With PBE+D3(BJ), we obtain for a (110)-oriented surface of B3 aluminum antimonide (4.4 Å film) (remark: doubtful: it includes the strain energy of another functional's geometry) a surface energy of 0.68 J/m².

With GGA-PBE, we obtain for a (110)-oriented surface of PtNi$_{4}$Al$_{5}$ (space group P4/mmm) (8.2 Å film) (remark: doubtful: it includes the strain energy of another functional's geometry) a surface energy of 1.55 J/m².

With DFT-LDA, we obtain for a (001)-oriented surface of La$_{2}$SO$_{6}$ (space group C2/c) (12.1 Å film) an electron affinity of 1.09 eV.

With GGA-PBEsol, we obtain for a (11$\bar{2}$0)-oriented surface of CoTe (cobalt(II) telluride) (space group P6$_{3}$/mmc) (7.9 Å film) a density of states within about 0.4 eV of the Fermi level of 0.974 states/eV per atom.

With GGA-PBEsol, we obtain for a (110)-oriented surface of CsCl-type PtAl (8.7 Å film) a mean distance to the nearest neighbour of 2.571 Å, a distance between the film's outermost nuclei of 6.574 Å and a shortest distance between two atoms of 2.509 Å.

Calculations on a (010)-oriented surface of Nb$_{2}$WVO$_{8}$ (space group Cmm2) (10.2 Å film) with GGA-PBEsol (remark: not the ground state) yield a work function of 4.29 eV.

With GGA-PBEsol, we obtain for the (100) surface of In2Te5 (space group I4/m) (4.0 Å film) a work function of 5.56 eV.

With PBE+D3, we obtain for a P-for-O substitution in rutile tin dioxide (1 in 16) (remark: doubtful: it includes the strain energy of another functional's geometry) a substitution energy of 5.52 eV.

Calculations on rock-salt CdTe (space group Fm-3m) with r²SCAN yield a volume of 28.2 Å³ per atom. In experiments on CdTe (F-43m), the volume is 34.01 Å³/atom (diffraction).

With GGA-PBEsol, we obtain for the neutral Zn self-interstitial in Zn$_{2}$Mn$_{3}$O$_{8}$ (space group P6$_{3}$mc) (26-atom cell) a largest shift of a host atom of 0.142 Å.

With HSE, we obtain for a 2D sheet of Sb$_{2}$S$_{3}$ (antimony sulfide) (space group Pnma) (1 layer) an electron affinity of 4.02 eV.

With GGA-PBEsol, we obtain for a (110)-oriented surface of fcc thorium (7.0 Å film) (remark: doubtful) a density of states within about 0.2 eV of the Fermi level of 1.509 states/eV per atom.

Calculations on Sn substituting for Zr (site 3 of 3) in HfZr7N8 (space group I4/mmm) (14.3% Sn) with GGA-PBE yield a density of states within about 0.4 eV of the Fermi level of 0.317 states/eV per atom.

Calculations on a neutral Al-on-Sb antisite defect (next to 3 Al and 1 Ga) in Ga$_{2}$Al$_{3}$As$_{3}$Sb$_{2}$ (space group P1) (30-atom cell, from the pure elements) with PET-OMat-S (machine-learned potential) yield a formation energy of 1.76 eV.

Calculations on MgScPtSi (space group P6$_{3}$mc) with GGA-PBEsol yield a volume of 17.3 Å³ per atom.

With PET-OMat-S (machine-learned potential), we obtain for a (11$\bar{2}$0)-oriented surface of IrCoNiSi$_{6}$ (space group P3m1) (3.9 Å film) a surface energy of 1.34 J/m².

With SevenNet-l3i5 (machine-learned potential), we obtain for CaFe$_{2}$PAs (space group I4mm) a bulk modulus of 87 GPa.

Calculations on B2 MgAg (space group Pm$\bar{3}$m) with GGA-PBEsol yield a lattice constant a of 3.282 Å, a density of 6.210 g/cm³, a mean distance to the nearest neighbour of 2.842 Å and a mean distance from Ag to its 8 nearest neighbours of 2.842 Å. When it is measured, a = 3.305 Å (CsCl type (B2)) and the density is 6.042 g/cm³ (single crystal, 298 K).

Calculations on a (010)-oriented surface of ordered W$_{0.2}$Mo$_{0.8}$C (space group Amm2) (21.7 Å film) with r²SCAN yield a work function of 4.23 eV.

With GGA-PBEsol, we obtain for Si substituting for C (site 2 of 2) in Ta3CN2 (space group Imm2) (25% Si) a lattice constant a of 3.003 Å, a lattice constant b of 5.806 Å, a lattice constant c of 15.58 Å, a mean distance from the doped site to its 6 nearest neighbours of 2.380 Å and a change in volume per atom of 4.329 %.

With GGA-PBE, we obtain for a (010)-oriented surface of SrGa$_{2}$Al$_{2}$ (space group C2/m) (4.4 Å film) (remark: doubtful: it includes the strain energy of another functional's geometry) a surface energy of 0.76 J/m².

Calculations on FeNiTlS$_{2}$ (space group I$\bar{4}$m2) with GGA-PBEsol (remark: not the ground state) yield a volume of 17.3 Å³ per atom.

Calculations on a (11$\bar{2}$0)-cut slab of CoAg (about 8 Å thick) with GGA-PBE yield a net magnetic moment of 0.84 μB per atom.

Calculations on a 2D sheet of BaSnPCl (space group R3m) (4 layers) with DFT-LDA (remark: doubtful) yield a work function of 3.76 eV.

With PET-OMat-S+D3(BJ) (machine-learned potential), we obtain for the (110) surface of anatase-type ZrO2 (space group I41/amd) (7.1 Å film) a surface energy of 1.84 J/m². In the lab, ZrO2 (monoclinic, P21/c) shows a mean surface energy of 1.9 J/m² (surface enthalpy, derived from calorimetric data).

With GGA-PBEsol, we obtain for a Ba-for-Na substitution in rock-salt sodium fluoride (1 in 16) a lattice constant a of 4.792 Å, a mean distance from the doped site to its 6 nearest neighbours of 2.525 Å and a change in volume per atom of 10.68 %.

With GGA-PBEsol, we obtain for ZrTiCSe (space group R3m) a density of states within about 0.4 eV of the Fermi level of 0.375 states/eV per atom.

Calculations on a Ga-for-Hg substitution in KHgAs (space group P6$_{3}$/mmc) (1 in 8) with r2SCAN+D3(BJ) (remark: doubtful: the moment doesn't fit the electron count, so bands are partly filled on this k-mesh) yield a net spin moment of the cell of 0.556 μB and a largest spin moment on one atom of 0.051 μB.

Calculations on the (0001) surface of corundum-type In2O3 (space group R-3c) (9.8 Å film) with GGA-PBE yield a surface energy of 1.04 J/m².

With MACE-MPA-0 (machine-learned potential), we obtain for a neutral Pd monovacancy in CoPd (space group R$\bar{3}$m) (32-atom cell, Co-rich) a formation energy of 1.77 eV.

With GGA-PBEsol, we obtain for Ir$_{2}$MoWO$_{10}$ (space group Cm) a formation energy of -1.41 eV per atom.

With PET-OMAD-S (machine-learned potential), we obtain for a P-for-As substitution in ordered Cu$_{2}$Sb$_{0.5}$As$_{0.5}$ (space group P4mm) (1 in 4) a substitution energy of 0.05 eV.